Simulation summary

DFT-PBEsol gives Nb₂W [#139] a density of states within about 0.2 eV of the Fermi energy of 0.942 states/eV per atom, a ⟨vF⟩ of 5.446 10⁵ m/s, a Drude plasma energy ħω_p averaged over directions of 7.753 eV, an in-plane Drude plasma frequency of 8.086 eV, a free-carrier plasma energy in the c direction of 7.038 eV and a ρ0λ averaged over transport directions of 5.827 10⁻¹⁶ Ω m².
DFT (r2SCAN) predicts that AgSr₂Zn [#225] has a length of lattice vector a of 7.783 Å, a ρ of 4.911 g/cm^3 and an average nearest-neighbor distance of 3.370 Å.
PET-OMat-S (machine-learned potential) predicts that Fe₄HfMg [#216] (remark: without LO-TO splitting) has a highest Γ-point phonon frequency of 332 cm-1.
PET-OMAD-S+D3(BJ) (machine-learned potential) gives Li2CdI4 [Cmmm] a ΔEf of -1.2 eV/atom.
BLYP+SOC predicts that Fe₂PdPt [#123] (+2.4% equibiaxial strain in (001)) has a magnetization M of 1.6 Bohr magnetons per atom.
DFT (r2SCAN) predicts that CrNa₂Te₄Ti [#10] (remark: without LO-TO splitting) has a highest Γ-point phonon frequency of 237 cm-1.
MACE-MPA-0 (machine-learned potential) predicts that Ca₂Cl₆CsIn [#146] (remark: without LO-TO splitting) has a highest Γ-point phonon frequency of 242 cm-1.
hybrid DFT (HSE06) gives ordered InAs₀.₂Sb₀.₈ [#8] (remark: doubtful: the gap is so narrow that the bands may be inverted) a harmonic average of the effective mass of holes over crystal directions of 0.048 m_0.
TM predicts that AcRb₂Te₄Y [#10] has a calculated electronic band gap of 1.5 eV.
PET-OMat-S (machine-learned potential) gives AgF [P63/mmc] (-2.4% biaxial strain in the (0001) plane) (remark: without LO-TO splitting) a highest Γ-point phonon frequency of 301 cm-1.
B1WC gives ordered MgSe₀.₅Te₀.₅ [#156] a calculated lowest direct band-gap energy E_dir of 2.628 eV.
DFT (r2SCAN) gives cubic CdCl₃Cs [#221] a length of lattice vector a of 5.260 Å, a ρ of 4.013 g/cm^3 and an average nearest-neighbor distance of 2.848 Å. Measurements on it find a = 5.2 Å (diffraction). Measurements on CdCl3Cs (P63/mmc) find a density of 3.96 g/cm³ (single crystal, measured density).
DFT (r2SCAN) gives Au₄Ti [#87] (+2.4% equibiaxial strain in (110)) (remark: without LO-TO splitting) a highest Γ-point phonon frequency of 197 cm-1.
DFT-PBEsol predicts that NaK2F3 [I4/mmm] has a bulk modulus of 35 GPa.
BEEF-vdW predicts that ordered K₃Au₂Br₀.₅Cl₀.₅ [#139] has a me* of 0.35 m_0.
DFT (r2SCAN) gives As₂BRb₃ [#15] (sheared by +5.4% between the [001] and [010] axes) an average nearest-neighbor distance of 2.601 Å, a minimum first-shell coordination distance d_min of B of 1.869 Å and a maximum first-shell B–neighbour separation r_max of 1.870 Å.
HISS gives Sc4BiSb3S4 [I4mm] a calculated electronic band gap of 0.0 eV.
DFT-PBEsol gives Pt₄Ti [#87] a bulk modulus of 263 GPa.
DFT-PBEsol gives Nb₂NiPt [#123] a density of states within about 0.2 eV of the Fermi energy of 0.732 states/eV per atom, an arithmetic mean of the Voigt and Reuss shear moduli of 91.99 GPa, an aggregate Young's modulus Y (VRH) of 243.7 GPa, a single-crystal elastic constant C11 of 282.8 GPa, a single-crystal elastic constant C12 of 222.5 GPa and a single-crystal elastic constant C13 of 171.5 GPa.
r2SCAN+rVV10 gives WSTe [R3m] (at 4.5 GPa) an average volume per atom of 20 Å³ per atom.
DFT-PBEsol gives ordered ZnS₀.₅Se₀.₅ [#122] (+0.5% equibiaxial strain in (110)) a strain energy of 0.426 meV per atom and an avg. in-plane stress (+ = tension) of 0.658 GPa.
DFT-PBEsol gives CsGaAsH [P3m1] an average volume per atom of 24 Å³ per atom.
DFT-PBEsol predicts that γ-CsI₃Pb (uniaxially strained by -2.4% along [100]) has a lowest ω_opt(Γ) (< 0 if imaginary) of 16.98 cm-1.
r2SCAN+D4 predicts that Al₂SSe₂ [#8] (remark: doubtful: it includes the strain energy of another functional's geometry) has an energy of mixing ΔE_mix (reference states: Al₂Se₃ and Al₂S₃, both in space group P3m1) of 5.932 meV per atom.